ScTi2PtN(100) in I4/mcm, #140, 5.7 Å thick layer by HISS (remark: doubtful: it includes the strain energy of another functional's geometry) => surface energy σ 2.12 J m⁻²
Ni3Zn4 in P63/m by BEEF-vdW => electronic density of states near the Fermi level (within about 0.4 eV) 0.559 states/eV per atom
K3YCl6 in R-3, #148 by r2SCAN => E_f -2.44 eV per atom
Ca3PdIn3Sn2 in P-62m, (10-10) surface, 19.6 Å film by BEEF-vdW (remark: doubtful) => electronic density of states near the Fermi level (within about 0.2 eV) 0.468 states/eV per atom
ordered Mg0.5Hg0.5Te in Pmn2_1, #31, indium replacing mercury (In_Hg), 1 of 8 replaced by HSE06 => theoretical largest energy gap near the Fermi level 1.256 eV, theoretical highest occupied to lowest unoccupied eigenvalue gap 0.000 eV
Pt2PdGe4 in R-3m by SevenNet-0 (machine-learned potential) => E_f -0.39 eV per atom
MgCd6HgTe8 in Pm, #6, bismuth replacing tellurium (Bi_Te) (site 7 of 8), 1 of 16 replaced by r2SCAN (remark: doubtful: the moment doesn't fit the electron count, so bands are partly filled on this k-mesh) => total magnetic moment per cell 0.778 μ_B, maximum local spin moment 0.231 μ_B
Ruddlesden-Popper Sr3Fe2O6, cadmium replacing iron (Cd_Fe), 1 of 8 replaced by PBEsol (remark: not the ground state; doubtful) => spin polarization near EF -63.61 %
MgIn2Se4 in I-4, #82 by DD-RSH-CAM => theoretical largest energy gap near the Fermi level 2.805 eV, theoretical highest occupied to lowest unoccupied eigenvalue gap 2.805 eV
MgMnTeO6 in P312, #149, neutral native tellurium interstitial (Te_i), periodic cell with 27 atoms by PBEsol (remark: not the ground state) => total magnetic moment per cell 7 μ_B, maximum local spin moment 2.224 μ_B
Sc2Ta3C4(001) in C2/m, #12, 6.9 Å thick layer by HSE06 => electron work function 2.58 eV
CuCoAs in P4/nmm, #129, bismuth replacing arsenic (Bi_As), 1 of 8 replaced by PET-OMat-S (machine-learned potential) => substitution energy E_sub 1.46 eV
CaAuGa(110) in C2/m, #12, 7.8 Å thick layer by r2SCAN+SOC => electron work function 4.36 eV
CaCuBi(100) in P4/nmm, #129, 11.3 Å thick layer by LDA => electron work function 3.12 eV
BaAuAl2Ge in I4mm, #107, antimony replacing germanium (Sb_Ge), 1 of 5 replaced by PBEsol => substitution energy E_sub -0.07 eV
Ti3Co5B2 in P4/mbm, neutral B vacancy, 40-atom cell, from the pure elements by PET-OMat-S (machine-learned potential) => formation enthalpy 1.56 eV
Sc2Pd2Sn(0001) in R-3m, #166, 14.7 Å thick layer by r2SCAN => mean nearest-neighbour distance 2.764 angstrom, film thickness measured between the outermost atomic centers 13.25 angstrom, shortest interatomic distance 2.731 angstrom
Y2O2BrI in P4mm, #99, sheet, 1L nanosheet by LDA (remark: doubtful) => VBM depth below vacuum 6.31 eV
SrCa2Ir(001) in Cmcm, #63, 4.6 Å thick layer by PBEsol => surface energy σ 0.56 J m⁻²
NiB4(11-20) in R-3m, #166, 7.2 Å thick layer by HSE12s => theoretical energy band gap 0.00 eV
NiB in Pnma by PET-OMat-S (machine-learned potential) => V/N 8.0 Å³/atom [experiment: NiB (Cmcm): volume 8.02 Å³/atom (diffraction)]
Rb3TaSe3Te in Cmc2_1, #36 by PBEsol => V/N 36.6 Å³/atom
Mg2AgAlS4(100) in I-42m, #121, 14.2 Å thick layer by HSE12s => VBM depth below vacuum 6.99 eV
Mo2ReSSe5 in Cm, #8, sheet, 1L nanosheet by r2SCAN+D3(BJ) => cleavage energy Ecl 0.49 J m⁻²
MgZrZn2 in Fm-3m, (110) surface, 6.9 Å film by r2SCAN+D3(BJ) => surface energy σ 1.61 J m⁻²
VNi3 in P63/mmc by vdW-DF-cx => electronic density of states near the Fermi level (within about 0.2 eV) 0.871 states/eV per atom
Y3CuAl3Si2(10-10) in P-62m, #189, 17.8 Å thick layer by HSE06 => theoretical energy band gap 0.00 eV
La2Ag3Zn4In in P-4m2, #115, neutral lanthanum-on-silver antisite defect (La_Ag) (4-fold site), 30-atom supercell, referenced to the pure elements by MACE-MPA-0 (machine-learned potential) => formation enthalpy 0.71 eV
Ag2In2Sn in P4/mbm, (100) surface, 8.2 Å film by r2SCAN (remark: doubtful: it includes the strain energy of another functional's geometry) => surface energy σ 0.54 J m⁻²
FeAl2 in Fd-3m, #227, neutral iron vacancy defect (Vac_Fe), periodic cell with 24 atoms by r2SCAN => electronic density of states near the Fermi level (within about 0.4 eV) 0.473 states/eV per atom, spin polarization near EF -48.15 %, total magnetic moment per cell 8.927 μ_B, maximum local spin moment 2.193 μ_B
Sr3CaN2H2 in R-3m, #166 by PBEsol => bulk modulus B 50 GPa
Zr4CuGa in P4/mcc, #124 by r2SCAN => V/N 19.8 Å³/atom